Sc2O3 [P6/mmm, hexagonal] by PBEsol (remark: without LO-TO splitting) => highest Γ-point phonon frequency 715 1/cm; vs experiment: Sc2O3 (Ia-3): highest zone-centre phonon = 669 cm⁻¹ (powder, Raman)
TiMoC2 [P-6m2, hexagonal] by PBE => volume per atom 12 Å³ per atom
Al4PAs3 [P3m1, trigonal] by TPSS => hole eff. mass (directional harmonic avg.) 0.327 mₑ
Ga2InSb2As [P3m1, trigonal], at 6 GPa by LDA (remark: doubtful: the gap is so narrow that the bands may be inverted) => electron effective mass 0.03 mₑ
Ga6PdLi [P4/mmm, tetragonal] by PBE => density of electronic states g(E) within roughly 0.2 eV on either side of the Fermi level 0.308 states/eV per atom
GeSiO4 [Cmmm] by TPSS => computed bandgap 2.9 eV
K2SbNbO6 [Pmm2, orthorhombic] by r2SCAN (remark: doubtful) => hole eff. mass (directional harmonic avg.) 1.260 mₑ
SrGeCO [P3m1, trigonal] by MACE-MPA-0 (machine-learned potential) (remark: without LO-TO splitting) => highest Γ-point phonon frequency 491 1/cm
Sc4SeTe5 [Cm, monoclinic] by rVV10 => enthalpy of formation -1.1 eV/atom
V4TaCN4 [P3m1, trigonal] by MACE-MPA-0 (machine-learned potential) => incompressibility 283 GPa
FePdCo2 [P21/m, monoclinic] by PBEsol => density of electronic states g(E) within roughly 0.2 eV on either side of the Fermi level 1.082 states/eV per atom, spin polarization P close to the Fermi level -69.74 %, maximum local spin moment 2.600 μ_B
2H-NbSe2 [P63/mmc, hexagonal], -0.5% equibiaxial strain in (0001) by GFN1-xTB (tight binding) (remark: doubtful: it relaxed to a cell whose proportions differ from the given one's by over 8%) => volume per atom 17 Å³ per atom; vs experiment: unstrained NbSe2 (P63/mmc): volume = 21.44 Å³/atom (diffraction)
Mo2WC3 [P-6m2, hexagonal], at 3 GPa by r2SCAN => volume per atom 10 Å³ per atom
GaZn2Zr [P4/mmm, tetragonal] by PBE => enthalpy of formation -0.4 eV/atom
TiSnSr2O6 [Fm-3m, cubic], -1.2% strain applied along the [110] axis by PBEsol => mass density 5.809 g/cm^3, mean distance to the closest neighbouring atom 2.116 angstrom, shortest Ti–X distance (X in the first shell) 1.936 angstrom, first-shell Ti bond distance (max.) 1.950 angstrom, mean transverse normal strain 0.321 %
Ge2Sb2S5 [Cm, monoclinic] by r2SCAN => computed minimum direct band gap 0.613 eV
SiTeO4 [Cmmm, orthorhombic] by PBEsol => enthalpy of formation -1.6 eV/atom
InB2N3 [R-3c, rhombohedral] by rev-vdW-DF2 => volume per atom 11 Å³ per atom
NbCsO3 [R3m, rhombohedral] by HSE06@PBE => computed bandgap 5.1 eV
MgHfTa2O8 [P2], on the lattice of MgTiTa2O8 by MACE-MPA-0 (machine-learned potential) => incompressibility 184 GPa
D03 AlCu3 by r2SCAN => enthalpy of formation -0.2 eV/atom; vs experiment: AlCu3 (phase not stated): formation enthalpy = -16.8 kcal/mol (298 K)
MgAg2Cd [Fm-3m] by PBE+D3(BJ) => density of electronic states g(E) within roughly 0.2 eV on either side of the Fermi level 0.271 states/eV per atom, mean carrier speed at the Fermi energy 13.67 10⁵ m/s
AlGaNP [P3m1, trigonal], -2% equibiaxial strain in (10-10) by PET-OMAD-S (machine-learned potential) => E_strained − E_unstrained 8.365 meV atom⁻¹, average in-plane normal stress (+ tensile, − compressive) -4.448 GPa
Al2AsSb [P-4m2], P222 order by PBEsol => configurational energy (P-4m2 ordering taken as zero) 0.000 meV atom⁻¹
In2B4N5P [P3m1, trigonal] by rev-vdW-DF2 => enthalpy of formation 0.3 eV/atom
Bi2Co2Cu3Ag [R3m, rhombohedral], at the lattice parameters of AgCu3Co2Sn2 by PBEsol => computed bandgap 0.0 eV
Ti2AlCuO6 [R3, rhombohedral], -1.5% equibiaxial strain in (0001) by rev-vdW-DF2 => computed bandgap 1.1 eV
CoPdRbF5 [Imma, orthorhombic] by PBE+U => enthalpy of formation -2.1 eV/atom
HfPdSi [Pnma] by PBEsol => enthalpy of formation -1.0 eV/atom
AgLiClBr [P4/mmm, tetragonal], +1.2% equibiaxial strain in (100) by PBEsol => computed bandgap 0.9 eV
Zn5MgO6 [P3m1, trigonal], +1.6% equibiaxial strain in (10-10) by rigid-ion Morse (force field) => E_strained − E_unstrained 2.832 meV atom⁻¹, average in-plane normal stress (+ tensile, − compressive) 2.459 GPa
RuNaO2 [R-3m, rhombohedral], -4.5% strain applied along the [0001] axis by RPBE => maximum local spin moment 0.790 μ_B